Computed values

- AgYS2 in R-3m, rhombohedral: GW (G0W0@r²SCAN) computed band gap Eg 3.32 eV
- Al2SiO5 in C2/m, monoclinic: hybrid DFT (HSE06) computed band gap Eg 7.22 eV [experiment: Al2SiO5 (Pnma): band gap = 9.1 eV (single crystal, XPS valence edge plus core-level electron energy loss onset)]
- cesium triiodogermanate in R3m, rhombohedral: hybrid DFT (HSE06) computed band gap Eg 1.41 eV [experiment: band gap = 1.63 eV]
- silicon(IV) iodide in Pa-3, cubic: hybrid DFT (HSE06) computed band gap Eg 3.87 eV
- diantimony triselenide in C2/m, monoclinic: r²SCAN+rVV10 computed band gap Eg 0.60 eV [experiment: Sb2Se3 (Pnma): band gap = 1.2 eV (300 K)]
- LaCmAu2 in Pmn2_1, orthorhombic: DFT (r2SCAN) computed band gap Eg 0.00 eV
- V2Mg3O5 in C2/m, monoclinic: hybrid DFT (HSE06) computed band gap Eg 3.13 eV
- MgBaSe2 in Pnma, orthorhombic: hybrid DFT (HSE06) computed band gap Eg 2.52 eV
- K3Ta2TcO8F in Cmmm: hybrid DFT (HSE06) computed band gap Eg 2.51 eV
- GaBeSiP3 in R3m, rhombohedral: r²SCAN+rVV10 computed band gap Eg 0.00 eV
- Sc2In2N3 in R-3m: DFT (r2SCAN) computed band gap Eg 0.00 eV
- Bi9AgLi26 in P6_3/mcm, hexagonal: hybrid DFT (HSE06) (remark: without spin-orbit coupling) computed band gap Eg 0.63 eV
- rutile platinic oxide: DFT (r2SCAN) computed band gap Eg 0.00 eV [experiment: PtO2 (P-3m1): band gap = 1.3 eV (film, optical)]
- ZnCoB in Pnma, orthorhombic: DFT (r2SCAN) computed band gap Eg 0.00 eV
- Ni2NbHf in Pm, monoclinic: DFT (r2SCAN) computed band gap Eg 0.00 eV
- NaGaH4 in P21/c: r²SCANh computed band gap Eg 2.91 eV
- Y3SiN4F in P6_3mc, hexagonal: hybrid DFT (HSE06) computed band gap Eg 3.00 eV
- RuCaO5 in P2_1/c, monoclinic: DFT (r2SCAN) computed band gap Eg 0.25 eV
- CrZnF4 in P2/c, monoclinic: r²SCAN+U computed band gap Eg 1.71 eV
- magnesium selenide in Fm-3m, cubic: hybrid DFT (HSE06) computed band gap Eg 3.31 eV [experiment: MgSe (zinc blende, F-43m): band gap = 4.05 eV (300 K)]
- In3ScSe6 in P3m1, trigonal: r²SCAN+rVV10 computed band gap Eg 1.13 eV
- Ga4ZrO8 in R-3m: DFT (r2SCAN) computed band gap Eg 3.61 eV
- YB3O6 in I-42d: hybrid DFT (HSE06) computed band gap Eg 7.37 eV
- ZrMgSe3 in R3c, rhombohedral: r²SCAN+rVV10 computed band gap Eg 1.25 eV
- W26S53 in P1, triclinic: hybrid DFT (HSE06) computed band gap Eg 1.80 eV
- ZrSc3N in P-3m1, trigonal: DFT (r2SCAN) computed band gap Eg 0.00 eV
- Ga3As2P in Imm2: hybrid DFT (HSE06) computed band gap Eg 1.71 eV
- ZnCu2CaO4 in P4_2/mmc, tetragonal: hybrid DFT (HSE06) computed band gap Eg 2.17 eV
- LiGaBr4 in P21/c: DD-r²SCANH with spin-orbit coupling computed band gap Eg 6.01 eV
- bismuth vanadium tetraoxide in P2_1/m, monoclinic: G0W0 with spin-orbit coupling computed band gap Eg 2.17 eV
- Ag5B2F12 in P-1, triclinic: DFT (r2SCAN) computed band gap Eg 0.56 eV
- zinc antimony nitride in Imm2, orthorhombic: hybrid DFT (HSE06) computed band gap Eg 0.95 eV [experiment: Zn2SbN3 (alloy, P63mc): band gap = 1.55 eV (film, 4.25 K, near-band-edge photoluminescence)]